Simulation summary

CrAg8 [I4/mmm]; SevenNet-l3i5 (machine-learned potential); energy of formation: 0.09 eV per atom
BaSrHf3S8 [Cm]; LDA; energy of formation: -2.00 eV per atom
CaLa2Te3 [P-3m1]; AM05; energy of formation: -1.60 eV per atom
NbIrCo4 [F-43m]; SOGGA; energy of formation: -0.19 eV per atom
LiAlO2 [P3m1]; r²SCAN; energy of formation: -2.98 eV per atom [experiment: LiAlO2 (P41212): formation enthalpy = -1190 kJ/mol (298 K, Kubaschewski's thermochemical tables)]
Ga2Al2PBi3 [P3m1]; HSE06 (remark: doubtful: it includes the strain energy of another functional's geometry); energy of formation: -0.10 eV per atom
TiMo3Se2Te6 [P3m1]; r2SCAN+rVV10; energy of formation: -0.51 eV per atom
Ag8Al [I4/mmm]; rev-vdW-DF2 (remark: doubtful: it includes the strain energy of another functional's geometry); energy of formation: -0.02 eV per atom